Calculated properties

When RbNaZn$_{2}$As$_{2}$ [#164] is calculated with GGA-PBEsol (remark: without LO-TO splitting), the highest optical phonon frequency at Γ is 245 1/cm.
When Ga$_{4}$N$_{3}$As [#8] is calculated with r2SCAN+SOC, the DOS within ~0.4 eV of E$_{F}$ is 0.053 states/eV per atom.
When MgCdZn$_{2}$S$_{4}$ [#8] is calculated with r²SCAN, the cell parameter a is 13.06 angstrom, the b-axis lattice constant is 3.928 angstrom, the lattice parameter c is 6.864 angstrom, the mass per unit volume is 3.788 g/cm^3, the mean nearest-neighbour (NN) spacing is 2.374 angstrom and the conventional unit cell angle β is 99.77 degrees.
When Na$_{3}$TeF [#221] (biaxially strained by -0.8% in the (001) plane) is calculated with HSE12+SOC (remark: without LO-TO splitting), the highest optical phonon frequency at Γ is 246 1/cm.
When β-beryllia (biaxially strained by +1.2% in the (100) plane) is calculated with PET-OMat-S+D3(BJ) (machine-learned potential), the lattice thermal conductivity at 300 K, averaged over x, y and z is 197.0 W/(m K), the κ$_{L}$ perpendicular to c at 300 K is 155.5 W/(m K), the c-axis lattice thermal conductivity at 300 K is 280.0 W/(m K) and the average κ$_{L}$ at 300 K (isotopically pure) is 198.8 W/(m K). Experiment gives unstrained BeO (P63mc) a thermal conductivity of 240 W/(m K) (298 K) and a thermal conductivity of 220 W/(m K). Experiment gives unstrained BeO (bromellite, P63mc) a thermal conductivity of 370 W/(m K) (in the basal plane).
When Ba6Cu2AuBi3 [Immm] is calculated with HSE (remark: without LO-TO splitting), the highest optical phonon frequency at Γ is 97 1/cm.
When monoclinic La3Y2LuSb3Bi3 [#8] is calculated with MACE-MPA-0 (machine-learned potential), the volume per atom is 33.1 A^3/atom.
We ran GGA-PBEsol on Pt$_{2}$AgIn [#123] and found that its elastic Debye temperature θ$_{D}$ is 265.7 K.
When Ti$_{3}$NbN$_{4}$ [#221] is calculated with GGA-PBEsol, the DOS within ~0.2 eV of E$_{F}$ is 0.422 states/eV per atom, the Voigt–Reuss–Hill shear modulus is 204.7 GPa, the Hill Young's modulus E$_{H}$ is 503.0 GPa, the C$_{11}$ is 714.4 GPa, the C$_{12}$ is 106.5 GPa and the C$_{44}$ is 156.3 GPa.
When Ra$_{3}$Sr$_{3}$Se$_{2}$O$_{4}$ [#2] (in the Ra$_{3}$Sr$_{3}$S$_{2}$O$_{4}$ lattice) is calculated with LC-ωPBE, the theoretical band-gap energy is 7.73 eV.
When YAgS$_{2}$ [#19] is calculated with PET-OMat-S (machine-learned potential), the bulk modulus B$_{0}$ is 62 GPa.
We ran HSE on Li$_{3}$PS$_{4}$ (lithium orthothiophosphate) [#215] and found that its theoretical band-gap energy is 2.50 eV.
When BaScNi2Si2 [P4mm] is calculated with GGA-PBEsol, the volume per atom is 19.5 A^3/atom.
We ran GGA-PBEsol on V$_{4}$MgC$_{2}$Sb [#187] and found that its DOS within ~0.2 eV of E$_{F}$ is 0.778 states/eV per atom, its Voigt–Reuss–Hill shear modulus is 78.75 GPa, its Hill Young's modulus E$_{H}$ is 193.9 GPa, its C$_{11}$ is 223.1 GPa, its C$_{12}$ is 49.27 GPa and its C$_{13}$ is 79.84 GPa.
When WRu$_{3}$Si$_{2}$ [#123] is calculated with GGA-PBEsol, the DOS within ~0.2 eV of E$_{F}$ is 0.378 states/eV per atom, the Voigt–Reuss–Hill shear modulus is 141.0 GPa, the Hill Young's modulus E$_{H}$ is 365.9 GPa, the C$_{11}$ is 559.4 GPa, the C$_{12}$ is 140.8 GPa and the C$_{13}$ is 206.5 GPa.
When Ag2AlGaSSe3 [P1] is calculated with DFT-LDA, the hole conductivity effective mass (directional harmonic mean) is 0.290 m0.
When InGa$_{3}$PAs$_{3}$ [#25] is calculated with vdW-DF3-opt1, the enthalpy of formation is -0.28 eV/atom.
When 2H-tungsten diselenide [#194] is calculated with PET-OMat-S+D3(BJ) (machine-learned potential), the volume per atom is 20.0 A^3/atom. Experiment gives WSe2 (P63/mmc) a volume of 20.15 Å³/atom (diffraction).
When Ba3Hf2S7 [I4/mmm] is calculated with GGA-PBEsol, the minimum optical phonon frequency ω$_{min}$ at the Γ point (imaginary modes negative) is 31.87 1/cm.
When BaCuGa3 [I4mm] is calculated with r²SCAN, the DOS within ~0.2 eV of E$_{F}$ is 0.390 states/eV per atom, the direction-averaged Drude plasma frequency is 5.524 eV, the bare in-plane plasma frequency ω$_{p}$,ab is 6.007 eV, the intraband plasma frequency ω$_{p}$ (E ∥ c) is 4.403 eV, the orientation-averaged ρλ product is 13.21 10⁻¹⁶ Ω m² and the ρ$_{0λ}$ within the basal plane is 11.05 10⁻¹⁶ Ω m².
When Na$_{3}$In$_{2}$GaO$_{6}$ [#162] (under uniaxial strain of -2% in the [0001] direction) is calculated with r²SCAN, the average strain perpendicular to the loading direction is 0.127 %.
We ran PET-OMat-S (machine-learned potential) on MgAgInTe3 [Cm] (remark: without LO-TO splitting) and found that its highest optical phonon frequency at Γ is 244 1/cm.
When Ba3W2O9 [R-3m] is calculated with GGA-PBEsol, the enthalpy of formation is -2.78 eV/atom.
We ran r²SCAN on In$_{2}$SbAs [#115] (remark: without LO-TO splitting) and found that its highest optical phonon frequency at Γ is 197 1/cm.